Simulation summary

1. Pb₂CdI₆ (P3m1, no. 156): LDA V/N 37.3 A^3/atom
2. WSSe (P3̄m1, no. 164), -1.5% [112̄0] uniaxial strain: GFN1-xTB (tight binding) V/N 17.8 A^3/atom
3. SrAg2ZrSn2 (R3m): AM05 V/N 25.3 A^3/atom
4. YNi4B (P6/mmm), +3% uniaxial strain along [11-20]: PET-OMAD-S (machine-learned potential) V/N 12.1 A^3/atom
5. cubic SrSnO₃: SCAN V/N 13.4 A^3/atom; vs observed: SrSnO3 (Pnma): volume = 13.07 Å³/atom (diffraction)
6. Sb₂Al₃P₂As₃ (R3m, no. 160): PBE V/N 26.7 A^3/atom
7. fcc Fe (Fm-3m): PET-OMat-S (machine-learned potential) (remark: not the ground state) V/N 10.3 A^3/atom; vs observed: volume = 11.89 Å³/atom (diffraction)
8. AgCuSn₂ (Pmma, no. 51): PBE V/N 22.1 A^3/atom